First-principles data

GeSi$_3$O$_8$ (Cmmm); rSCAN; calculated widest gap near the Fermi level: 4.651 eV; calculated gap between filled and empty levels: 4.651 eV
rock-salt RbBr (Fm-3m); r²SCANh; calculated widest gap near the Fermi level: 5.529 eV; calculated gap between filled and empty levels: 5.529 eV; vs measured: band gap 7.4 eV (rocksalt)
Ga$_2$AlN$_3$ (Cm), magnesium incorporated on the aluminum sublattice (site 2 of 2), dopant: Mg, 25%; r²SCAN; calculated widest gap near the Fermi level: 3.075 eV; calculated gap between filled and empty levels: 0.000 eV; vs measured: Ga2AlN3 (alloy, P63mc): band gap 4.09 eV (film, photoluminescence peak)
Mo$_4$S$_7$Te (Pm); LAK; calculated widest gap near the Fermi level: 0.771 eV; calculated gap between filled and empty levels: 0.771 eV
rutile GeO$_2$ (P4$_2$/mnm), neutral germanium vacancy, supercell size: 24 atoms; PBE; calculated widest gap near the Fermi level: 1.448 eV; calculated gap between filled and empty levels: 0.000 eV; vs measured: undoped GeO2 (rutile, P42/mnm): band gap 4.68 eV
K$_2$NaCl$_3$ (P$\bar{3}$m1), neutral chlorine vacancy (next to 3 K and 3 Na), supercell size: 24 atoms; PBE; calculated widest gap near the Fermi level: 3.925 eV; calculated gap between filled and empty levels: 0.000 eV
MgZnO2 (R-3m), neutral Zn-on-Mg antisite, 28-atom cell; PBEsol; calculated widest gap near the Fermi level: 2.205 eV; calculated gap between filled and empty levels: 2.205 eV; vs measured: MgZnO2 (alloy, P63mc): band gap 4.5 eV (film)
MnZnO$_2$ (P1), neutral zinc vacancy (site 1 of 2), supercell size: 32 atoms; HSE06; calculated widest gap near the Fermi level: 1.243 eV; calculated gap between filled and empty levels: 1.243 eV; net spin moment of the cell: 2 μB; largest spin moment on one atom: 4.024 μB
MgZnSn$_2$O$_6$ (R3), neutral zinc on the tin site (site 2 of 2), supercell size: 40 atoms; HSE06; calculated widest gap near the Fermi level: 2.655 eV; calculated gap between filled and empty levels: 0.614 eV; net spin moment of the cell: 2 μB; largest spin moment on one atom: 0.258 μB
sillimanite (Al$_2$SiO$_5$); HSE06@PBE; calculated widest gap near the Fermi level: 7.089 eV; calculated gap between filled and empty levels: 7.089 eV; vs measured: band gap 9.1 eV (single crystal, XPS valence edge plus core-level electron energy loss onset)
Sb$_2$S$_3$ (C2/m), bromine incorporated on the sulfur sublattice (3-fold site), substitution level 1/18; PBE0 (remark: doubtful: the moment doesn't fit the electron count, so bands are partly filled on this k-mesh); calculated widest gap near the Fermi level: 0.545 eV; calculated gap between filled and empty levels: 0.000 eV; net spin moment of the cell: 0.749 μB; largest spin moment on one atom: 0.220 μB; vs measured: undoped Sb2S3 (stibnite, orthorhombic, Pnma): band gap 1.71 eV (powder, UV-vis reflectance)
HfSnO$_4$ (I4$_1$/amd), zirconium incorporated on the hafnium sublattice, substitution level 1/4; PBEsol0; calculated widest gap near the Fermi level: 4.719 eV; calculated gap between filled and empty levels: 4.719 eV